crystal	symmetry	case	experiment	theory	result
Cl6In2Si	No. 225	-	-	r2SCAN+rVV10	formation enthalpy -1.21 eV per atom
layered LiO2V	-	-	density = 4.4 g/cm³	r2SCAN+U	density ρ 4.17 g/cm3; energy relative to competing phases -38 meV/atom
Cd2Cr2O5	No. 12	-	-	r2SCAN+U	atomic volume 11.7 Å^3/atom
NaBaAs	P-62m	-	-	HSE06	calculated band-gap energy 1.36 eV
Pd3Sb	No. 225	-	-	r²SCAN	formation enthalpy -0.37 eV per atom
sulfuryl azide fluoride (N3SO2F)	No. 9	-	-	r2SCAN+D4	atomic volume 14.0 Å^3/atom
LuTa2B6	P6/mmm	-	-	r²SCAN	net magnetization 0.00 μB/atom
BrCl2CrNa	No. 9	-	-	r2SCAN+rVV10	largest atomic magnetic moment 3.53 Bohr magnetons; magnetization 0.41 T; Fermi-level spin polarization magnitude 100 %; energy gain of the FM state over the most stable alternative spin configuration 30 meV per magnetic atom
spinel magnesium scandium sulfide	-	-	-	r²SCAN	elastic shear modulus 29 GPa; elastic modulus 78 GPa
alpha-manganese(III) oxide hydroxide	-	-	-	r2SCAN+rVV10	calculated minimum vertical gap between the valence and conduction bands 1.37 eV
Cl2FLa2N	No. 72	-	-	r2SCANh	calculated minimum vertical gap between the valence and conduction bands 3.79 eV; density ρ 5.20 g/cm3; energy relative to competing phases -56 meV/atom
rubidium hexafluorozirconate (Rb2ZrF6)	No. 225	-	-	r2SCAN0	calculated band-gap energy 10.75 eV
CrF3Rb	No. 152	element: Cr	-	PBEsol+U+V	average Hubbard interaction ⟨U⟩ by the linear-response (LR) method 6.81 eV; mean extended Hubbard parameter V for metal–ligand pairs (linear response) 1.39 eV; d-orbital contribution to the valence band maximum from PBEsol+U+V 65 %
fluorite-type PtSn2	-	-	volume = 22.19 Å³/atom (diffraction)	PBE	atomic volume 23.5 Å^3/atom
AlEuF6Li	No. 216	-	-	r²SCAN	density ρ 4.59 g/cm3; energy relative to competing phases 22 meV/atom; E_coh per atom 5.19 eV per atom
Br6MgRb2Zn	No. 83	-	-	r²SCAN	density ρ 4.17 g/cm3; energy relative to competing phases 72 meV/atom; E_coh per atom 2.85 eV per atom
CFe2SiU	No. 63	-	-	PBE	density ρ 10.00 g/cm3; energy relative to competing phases -39 meV/atom; E_coh per atom 6.09 eV per atom; electronic density of states at the Fermi level N(EF) 1.25 per eV per atom
LiO6TaW	No. 35	-	-	r²SCAN	formation enthalpy -2.62 eV per atom
Bi2SiTeO8	P-1	-	-	r²SCAN	formation enthalpy -1.60 eV per atom
CaFe4Li4O10Zn	No. 8	-	-	r²SCAN	formation enthalpy -1.97 eV per atom
AuHfIn	No. 216	-	-	PBE	net magnetization 0.00 μB/atom
Ca2Ir2Mg	No. 15	-	-	r²SCAN	net magnetization 0.10 μB/atom
sulfur monobromide (S2Br2)	No. 41	-	volume = 30.02 Å³/atom (diffraction)	r2SCAN+rVV10	atomic volume 30.2 Å^3/atom
B2 PdCu	Pm-3m	-	volume = 13.34 Å³/atom (diffraction)	PBE	atomic volume 13.7 Å^3/atom
AgCrF7Fe	No. 9	-	-	r2SCAN+rVV10	atomic volume 12.4 Å^3/atom
Y3CuSiS7	P63	-	-	r2SCANh	net magnetization 0.00 μB/atom
BaCr3O6	No. 12	-	-	PBE+U	formation enthalpy -2.47 eV per atom
cubic potassium trifluoromanganate	-	-	-	r2SCAN+U	calculated minimum vertical gap between the valence and conduction bands 4.16 eV
IrTeI	P-3	-	-	r2SCAN+D4	atomic volume 27.5 Å^3/atom
Cs2SnS3	C2/m	-	-	the RPA on the volume (on PBEsol's orbitals)	RPA equilibrium volume 35.85 Å^3/atom
IrTe3	R-3c	-	IrTe3 (phase not stated): density = 9.5 g/cm³ (298 K)	r²SCAN	density ρ 9.47 g/cm3; E_coh per atom 3.69 eV per atom; electronic density of states at the Fermi level N(EF) 0.38 per eV per atom
C3STi4	No. 194	-	-	r²SCAN	net magnetization 0.00 μB/atom